Computed values

## ScPtNiSn (F-43m)
r²SCAN results
electronic density of states near the Fermi level (within about 0.2 eV): 0.552 states/eV per atom
mean carrier speed at the Fermi energy: 4.777 10⁵ m/s
isotropically averaged Drude plasma energy: 4.528 eV
orientation-averaged ρλ product: 12.22 10⁻¹⁶ Ω m²

## Al4NP2As (Pmm2)
r2SCAN+D3(BJ)-ATM results
remark: doubtful
effective mass of electrons: 0.26 m₀

## TaNbMoP3 (R3)
HSE06 results
electronic density of states near the Fermi level (within about 0.2 eV): 0.334 states/eV per atom

## C3FN (P21/m)
HSE06+D3 results
remark: without LO-TO splitting
highest optical phonon frequency at Γ: 2485 cm⁻¹

## TiMnRhGe (F-43m)
GGA-PBEsol results
remark: without LO-TO splitting
highest optical phonon frequency at Γ: 261 cm⁻¹

## Cd3Mg2S4Te (R3m)
HSE06 results
computed electronic band gap: 1.4 eV

## BaTeI (Immm)
TPSS results
E_form: -1.6 eV atom⁻¹

## Pb3CdSTe3 (R3m)
PBE0 results
computed direct gap E_g,dir: 1.697 eV

## ZrNb2 (Cmcm)
GGA-PBEsol results
wavenumber of the lowest-lying optical phonon at the Brillouin zone centre (negative if imaginary): 79.96 cm⁻¹

## Ca5NbO6 (C2/m)
SevenNet-l3i5 (machine-learned potential) results
bulk modulus: 118 GPa

## LiRhS2 (P-3m1)
r2SCAN+D3(BJ) results
volume per atom: 15 Å3/atom

## GaMoO4F (P4/nmm)
GGA-PBEsol results
wavenumber of the lowest-lying optical phonon at the Brillouin zone centre (negative if imaginary): -69.97 cm⁻¹
average electronic part of the relative permittivity: 3.532
n_∞ (orientational average): 1.879
refractive index difference n_e − n_o: -0.169

## Na2ZnOTe (P4/mmm)
vdW-DF2 results
wavenumber of the lowest-lying optical phonon at the Brillouin zone centre (negative if imaginary): -60.30 cm⁻¹
reflectivity at 589 nm: 23.05 %
RI at 589 nm: 2.300
589 nm extinction coefficient: 1.032
RI at 193 nm: 1.617
193 nm extinction coefficient: 1.480

## Cs2KAlCl6 (Fm-3m)
r²SCAN results
computed electronic band gap: 5.4 eV

## Sr2Ag2AsPO8 (Amm2)
LAK results
computed direct gap E_g,dir: 3.106 eV

## HfZr2Co6Sn3 (Immm)
HSE06 results
computed electronic band gap: 0.0 eV

## rock salt hafnium nitride (Fm-3m), [110]–[001] shear strain: +1.8%
r²SCAN results
wavenumber of the lowest-lying optical phonon at the Brillouin zone centre (negative if imaginary): 489.7 cm⁻¹
electron-phonon coupling constant λ: 0.952
electronic mean free path at room temperature: 4.366 nm

## GeBi2Te4 (R-3m)
LDA results
volume per atom: 31 Å3/atom
experimental value: volume 29.61 Å³/atom (diffraction)

## LaZrPd2Sb2 (P-3m1)
SevenNet-0 (machine-learned potential) results
bulk modulus: 94 GPa

## L12 Fe3Ga (Pm-3m), [001]–[110] shear strain: +3%
r²SCAN results
wavenumber of the lowest-lying optical phonon at the Brillouin zone centre (negative if imaginary): 198.5 cm⁻¹

## Ba3As2O8 (R-3m)
GGA-PBEsol results
volume per atom: 15 Å3/atom
experimental value: volume 15.63 Å³/atom (diffraction)

## Heusler MnFe2Si, [110]–[001] shear strain: +2.4%
r²SCAN results
remark: without LO-TO splitting
highest optical phonon frequency at Γ: 368 cm⁻¹

## Ga2PbBr6 (R3)
rVV10 results
wavenumber of the lowest-lying optical phonon at the Brillouin zone centre (negative if imaginary): 31.81 cm⁻¹

## Rb3K3Hg3Te2Se (Imm2), at 4 GPa
r²SCAN results
longest Rb–X distance (X = first-shell neighbor): 4.275 Å
ΔV/V_0: -14.93 %

## LiNbO3-type ZnSnO3 (R3c), +3% biaxial strain in the (11-20) plane
BLYP results
E_strained − E_unstrained: 15.69 meV/atom
average in-plane stress (σ_xx + σ_yy)/2 (tensile > 0): 6.802 GPa

## CsCu3S2 (C2/m)
r²SCAN results
wavenumber of the lowest-lying optical phonon at the Brillouin zone centre (negative if imaginary): 25.21 cm⁻¹

## Li2BeZnSb2 (P-4m2)
LDA results
remark: doubtful: it includes the strain energy of another functional's geometry
E_form: -0.3 eV atom⁻¹

## Zr3N2 (R-3m), -2.4% [1-100] uniaxial strain
GGA-PBEsol results
electronic density of states near the Fermi level (within about 0.2 eV): 0.496 states/eV per atom
E_strained − E_unstrained: 5.497 meV/atom
uniaxial stress σ (positive in tension): -6.387 GPa

## NaLiSrBr4 (Cm)
optB88-vdW results
volume per atom: 31 Å3/atom

## mercury telluride (F-43m), at 6 GPa
TM results
volume per atom: 31 Å3/atom
experimental value: HgTe (F-43m) at ambient pressure: volume 33.85 Å³/atom (diffraction)

## silver indium sulfide (R-3m)
vdW-DF2 results
volume per atom: 23 Å3/atom
experimental value: volume 19.76 Å³/atom (diffraction)

## HfZrSi2O8 (I-4), (001) biaxial strain, ε = +1.2%
HSE06 results
computed direct gap E_g,dir: 6.195 eV